| Formula | Symmetry | Case | Method | Remark | Result | measured |
|---|---|---|---|---|---|---|
| cubic CoSbS (001) surface | No. 198 | 5.8 Å thick layer | revPBE | - | electron affinity (EA) 4.06 eV | - |
| monoclinic InGaAlAs3 | No. 8 | - | PBE+D3 | doubtful: it includes the strain energy of another functional's geometry | ΔH_f -0.38 eV atom⁻¹ | - |
| orthorhombic InBr (010) surface | No. 63 | 18.1 Å thick layer | GGA-PBE | - | calculated band-gap energy 1.52 eV | bulk InBr (Cmcm): band gap = 2.13 eV (single crystal, 2 K, wavelength-modulated absorption) |
| rhombohedral CdMg4SeTe4 | No. 166 | - | r2SCAN+D3(BJ) | - | electronic density of states near the Fermi level (within about 0.4 eV) 0.056 states/eV per atom | - |
| half-Heusler TiNiSi | - | - | GGA-PBEsol | - | lowest optical-branch frequency at the BZ center (negative for an imaginary mode) 305.1 1/cm; birefringence (n_e − n_o) 0.000 | - |
| Ge3H | - | sheet | GGA-PBEsol | - | calculated band-gap energy 0.45 eV | - |
| rock-salt KCl (001) surface | - | 15.6 Å thick layer | GGA-PBEsol | - | nearest-neighbor distance averaged over all atoms 3.102 Å; slab thickness between the outermost nuclei 12.49 Å; minimum nearest-neighbour distance 3.088 Å | - |
| WC-type MoN | P-6m2 | (11-20) surface, 7.2 Å film | GGA-PBE | - | E_vac − E_F 4.33 eV | MoN (phase not stated): work function = 5.33 eV (capacitor top electrode material) |
| In2Sb2TeSe5 | - | 2D slab | r²SCAN | doubtful: it includes the strain energy of another functional's geometry | ΔH_f -0.39 eV atom⁻¹ | - |
| tetragonal ordered Si1.5Ge0.5C | No. 119 | - | MACE-MPA-0 (machine-learned potential) | doubtful: it relaxed to a cell whose proportions differ from the given one's by over 8% | ΔH_f 0.04 eV atom⁻¹ | - |
| tetragonal ZrGeSb (101) surface | No. 129 | 13.8 Å thick layer | optB86b-vdW | - | E_vac − E_F 4.66 eV | - |
| trigonal MnFeNi | No. 156 | - | PET-OMat-S (machine-learned potential) | - | atomic volume 10.7 Å^3/atom | - |
| orthorhombic As | No. 64 | Ge_As defect, on 1 of 24 sublattice sites | r²SCAN | doubtful: it includes the strain energy of another functional's geometry | substitution energy E_sub 0.67 eV | - |
| ScTaC2 | R-3m | (11-20) surface, 6.3 Å film | GGA-PBEsol | - | E_vac − E_F 3.54 eV | - |
| rhombohedral SnBiSbTe4 | No. 160 | - | optB88-vdW | doubtful: the gap is so narrow that the bands may be inverted | electron effective mass 0.11 m₀ | - |
| zinc-blende BP | No. 216 | Va_B^{0} defect, 54-site supercell, μ_B at the B-rich limit | PET-OMat-S (machine-learned potential) | - | defect formation enthalpy ΔH_f 3.67 eV | - |
| PdNiGeSi | Pmn21 | (100) surface, 3.5 Å film | GGA-PBE | - | E_vac − E_F 4.63 eV | - |
| cubic LuIn3 (111) surface | No. 221 | 7.8 Å thick layer | GGA-PBEsol | - | nearest-neighbor distance averaged over all atoms 3.142 Å; slab thickness between the outermost nuclei 5.527 Å; minimum nearest-neighbour distance 3.110 Å | - |
| Ta2O5 | C2/m | P substituting for O (site 1 of 3), 5% P | GGA-PBEsol | - | cell parameter a 8.756 Å; b 6.599 Å; lattice parameter c 6.281 Å; doped-site bond distance d_avg, averaged over the 2 nearest neighbours 2.427 Å; relative change in volume per atom 8.090 % | - |
| B20 NiSi | P213 | (001) surface, 6.8 Å film | optB86b-vdW | - | electronic density of states near the Fermi level (within about 0.2 eV) 0.386 states/eV per atom | - |
| normal spinel Mg2SnO4 | - | H_i^{0} defect, 28-atom simulation cell | MS2 | - | calculated widest DOS gap near the Fermi level E_F 2.145 eV; calculated energy separation between the highest filled and lowest empty states 0.000 eV | - |
| TiO2-II (010) surface | - | 5.6 Å thick layer | GGA-PBEsol | - | electron affinity (EA) 4.62 eV | TiO2 (rutile, P42/mnm): electron affinity = 4 eV (single crystal, derived from Au barrier height, assuming effective mass 9 m0, Au Schottky barrier) |
| zircon-type LuPO4 | I41/amd | (110) surface, 4.8 Å film | HSE06@PBE | - | electron affinity (EA) 2.69 eV | - |
| α-quartz SiO2 | No. 154 | N_O defect, 16.7% N doping | HSE | - | calculated widest DOS gap near the Fermi level E_F 3.662 eV; calculated energy separation between the highest filled and lowest empty states 2.792 eV; total magnetic moment per cell 1 Bohr magnetons; highest spin magnetic moment among all atomic sites 0.582 Bohr magnetons | undoped SiO2 (quartz, P3121): band gap = 9.0 eV (approximate) |
| 4H-Ag | - | - | MS2 | - | electronic density of states near the Fermi level (within about 0.2 eV) 0.273 states/eV per atom; ⟨v_F⟩ 13.52 10⁵ m/s | - |
| orthorhombic TiGaSb (100) surface | No. 43 | 6.6 Å thick layer | SCAN | doubtful: it includes the strain energy of another functional's geometry | γ_surf 1.36 J/m² | - |
| trigonal PdTe2 | No. 164 | Cl_Te defect, +0.8% (0001) epitaxial strain, dopant fraction 1/18 | GGA-PBEsol | - | cell parameter a 4.072 Å; lattice parameter c 5.006 Å; relative change in volume per atom 0.002 % | - |
| fluorite-type PtAl2 | - | - | PET-MAD-S 1.6 (machine-learned potential) | - | atomic volume 17.2 Å^3/atom | volume = 17.20 Å³/atom (diffraction) |
| monoclinic GeSi2N4 | No. 11 | - | PBE0@PBE | - | calculated widest DOS gap near the Fermi level E_F 5.753 eV; calculated energy separation between the highest filled and lowest empty states 5.753 eV | - |
| orthorhombic TaVN2 (100) surface | No. 44 | 7.1 Å thick layer | r2SCAN+rVV10 | - | electronic density of states near the Fermi level (within about 0.2 eV) 0.592 states/eV per atom | - |
| rhombohedral Ba2N (11-20) surface | No. 166 | 3.9 Å thick layer | GGA-PBEsol | - | nearest-neighbor distance averaged over all atoms 2.486 Å; slab thickness between the outermost nuclei 2.363 Å; minimum nearest-neighbour distance 2.486 Å | - |
| LaIrP | I41md | (110) surface, 5.8 Å film | optB88-vdW | - | electronic density of states near the Fermi level (within about 0.2 eV) 0.498 states/eV per atom | - |